| compound | symmetry | case | theory | cell volume per atom [Å^3/atom] | experiment |
|---|---|---|---|---|---|
| tetragonal Ba₂TaIrO₆ | P4/mmm | - | DFT (r2SCAN) | 13.6 | - |
| rocksalt zirconium nitride | Fm-3m | - | DFT (LDA) | 11.6 | volume 11.99 Å³/atom (diffraction) |
| orthorhombic NbTi₃Si₂Ge₂ | Pmm2 | biaxially strained by +0.8% in the (001) plane | DFT (r2SCAN) | 15.9 | - |
| BaMn4O6 | P-4m2 | - | PBE+U | 12.5 | - |
| NbVO5 | Pmn21 | -2% uniaxial strain along [010] | DFT (PBE) | 13.3 | - |
| rhombohedral HfSiC₂ | R3m | biaxially strained by +3% in the (0001) plane | DFT (PBEsol) | 13.5 | - |
| monoclinic Gd₂CuGe₂O₈ | Cm | - | PBE+U | 12.8 | - |
| chalcopyrite-type zinc germanium phosphide | - | biaxially strained by -1% in the (001) plane | DFT (r2SCAN) | 19.6 | unstrained ZnGeP2 (I-42d): volume 20.05 Å³/atom (diffraction) |
| aluminum nitride | - | biaxially strained by -1.6% in the (0001) plane | AM05 | 10.3 | unstrained AlN (P63mc): volume 10.43 Å³/atom (diffraction) |
| AlB5N6 | P-62m | -1.5% uniaxial strain along [1-100] | PET-OMat-S+D3(BJ) (machine-learned potential) | 9.3 | - |
| tetragonal ordered Hf₀.₇₅Zr₀.₂₅O₂ | P-4m2 | biaxially strained by -1.5% in the (100) plane | PET-MAD-S 1.6 (machine-learned potential) | 10.9 | - |
| rock-salt ScN | Fm-3m | at 15 GPa | DFT (LDA) | 10.2 | ScN (Fm-3m) at ambient pressure: volume 10.94 Å³/atom (diffraction) |